Calculated properties

| compound | space group | system | functional | remark | result | experiment |
|---|---|---|---|---|---|---|
| alpha-cesium lead iodide | - | - | AM05 | - | V/N 49.6 Å³ per atom | CsPbI3 (Pnma): volume = 44.51 Å³/atom (295 K, diffraction) |
| Be4CuAl | F-43m | (110) biaxial strain, ε∥ = -4.5%, ε⊥ = 0 | CHGNet 0.3.0 (machine-learned potential) | - | energy relative to the unstrained structure 32.37 meV/atom; average in-plane stress (tensile positive) -12.84 GPa | - |
| Ga2Si2O7 | Fd-3m | at 6 GPa | CHGNet 0.3.0 (machine-learned potential) | - | V/N 8.6 Å³ per atom | - |
| YSc2InN4 | P4mm | -2.25% biaxial strain parallel to (001) | PET-MAD-S 1.6 (machine-learned potential) | without LO-TO splitting | highest-frequency Γ mode without LO–TO splitting 588 cm⁻¹ | - |
| CaCoNiBi2 | I-4m2 | - | AM05 | - | density of states N(E) averaged over approximately EF ± 0.2 eV 0.933 states/eV per atom; DOS spin polarization near EF -38.60 %; highest spin moment of any atom 0.772 Bohr magnetons | - |
| zinc-blende gallium antimonide | F-43m | under uniaxial strain of +3% in the [110] direction, other dimensions fixed | MACE-MPA-0 (machine-learned potential) | - | energy relative to the unstrained structure 7.178 meV/atom; uniaxial stress (tension positive) 2.504 GPa | - |
| cubic perovskite potassium tin iodide | Pm-3m | in the RbSnI3 lattice | B3LYP | - | computed smallest valence-to-conduction band gap at the same k-point 1.480 eV | - |
| cesium germanium iodide | P2_1/m | - | DFT-PBEsol | - | ΔEf -1.18 eV atom⁻¹ | - |
| Cd3Zn2S3Se2 | R3m | under uniaxial strain of -1.5% in the [1-100] direction | DFT-PBEsol | - | computed energy gap 1.00 eV | - |
| Ca2WMoO8 | C2 | under uniaxial strain of -3.6% in the [010] direction | DFT-PBE | - | V/N 14.0 Å³ per atom | - |
| La2Ti2O5Te | P4/mmm | - | MACE-MPA-0 (machine-learned potential) | - | ΔEf -2.67 eV atom⁻¹ | - |
| CaMg4Y | F-43m | - | PBE+U | - | computed energy gap 0.00 eV | - |
| CoBN2 | P-6m2 | - | rVV10 | - | ΔEf 0.12 eV atom⁻¹ | - |
| SnPbZr2O6 | Pmm2 | - | DFT-PBE | - | density ρ 6.747 g/cc; mean nearest-neighbour distance 2.127 Å; length of lattice vector a 4.126 Å; b-axis lattice constant 8.296 Å; lattice parameter c 4.346 Å | - |
| Sr4AgCuO8 | C2/m | - | vdW-DF-C09 | - | computed energy gap 0.00 eV | - |
| Pb2TiSnO6 | P4/mmm | - | hybrid DFT (HSE06) | - | computed smallest valence-to-conduction band gap at the same k-point 3.001 eV | - |
| PtGe3SeSTe2 | Pm | - | DFT-PBE | - | density ρ 6.980 g/cc; mean nearest-neighbour distance 2.661 Å; length of lattice vector a 5.811 Å; b-axis lattice constant 3.958 Å; lattice parameter c 8.064 Å; β (conventional cell) 91.56 deg | - |
| TiSn2GeO8 | P-1 | - | PW91 | - | computed energy gap 1.86 eV | - |
| Sc4InN5 | R-3m | -1% uniaxial strain along [11-20] | DFT (LDA) | doubtful: the gap is so narrow that the bands may be inverted | CBM effective mass 0.34 m₀ | - |
| Hf3NbN4 | C2/m | (010) biaxial strain, ε∥ = +2.4%, ε⊥ = 0 | DFT-PBEsol | - | mean nearest-neighbour distance 2.246 Å; d_min(N–first shell) 2.234 Å; maximum first-shell bond length around nitrogen 2.349 Å | - |
| B2 IrAl | - | at a pressure of 1.5 GPa | DFT-PBEsol | - | computed energy gap 0.00 eV | - |
| Zn3Ge2 | P4/mbm | at a pressure of 12 GPa | DFT (LDA) | - | computed energy gap 0.00 eV | - |
| Mo2Pt4NiSi5 | Pm | - | DFT (r2SCAN) | - | density of states N(E) averaged over approximately EF ± 0.4 eV 0.434 states/eV per atom | - |
| LaAgOS | P3m1 | +2.4% uniaxial strain along [1-100] | DFT-PBEsol | - | length of lattice vector a 4.188 Å; lattice parameter c 5.773 Å; density ρ 5.713 g/cc; mean nearest-neighbour distance 2.379 Å; d_min(La–first shell) 2.368 Å; maximum first-shell bond length around lanthanum 2.438 Å | unstrained LaAgOS (P4/nmm): density = 6.3 g/cm³ (directly measured, not from X-ray cell, measured density) |
| tetragonal potassium hexabromostannate | - | -1.2% biaxial strain parallel to (001) | DFT-PBE | - | length of lattice vector a 7.460 Å; lattice parameter c 11.34 Å; density ρ 3.560 g/cc; mean nearest-neighbour distance 2.842 Å; d_min(Sn–first shell) 2.645 Å; maximum first-shell bond length around tin 2.668 Å | unstrained K2SnBr6 (phase not stated): density = 3.783 g/cm³ |
| PbZn3S4 | R3m | in the PbCd3S4 lattice | DFT (r2SCAN) | - | hole eff. mass (directional harmonic avg.) 0.602 m₀ | - |
| β-zinc metaphosphate | - | under uniaxial strain of +1% in the [100] direction | DFT-PBEsol | - | CBM effective mass 0.52 m₀ | - |
| SnGeBi2Te5 | R3m | -2.4% biaxial strain parallel to (0001) | rev-vdW-DF2 | - | length of lattice vector a 4.247 Å; lattice parameter c 55.72 Å; density ρ 7.139 g/cc; mean nearest-neighbour distance 3.010 Å; d_min(Te–first shell) 2.849 Å; maximum first-shell bond length around tellurium 3.285 Å | - |
| MoHfCN | R3m | in the TiHfCN lattice | DFT-PBEsol | - | mean nearest-neighbour distance 2.175 Å; mean Mo-site bond distance (CN = 6) 2.198 Å | - |
| Cd2HgTe3 | P3m1 | - | PET-MAD-S 1.6 (machine-learned potential) | - | compression modulus 38 GPa | - |
| FeCoPtNi | Pmmm | - | DFT-PBEsol | - | density of states N(E) averaged over approximately EF ± 0.2 eV 0.730 states/eV per atom; DOS spin polarization near EF -41.73 %; highest spin moment of any atom 2.833 Bohr magnetons | - |
| Fe3SbO7 | R3m | - | DFT-PBE | - | V/N 13.4 Å³ per atom | - |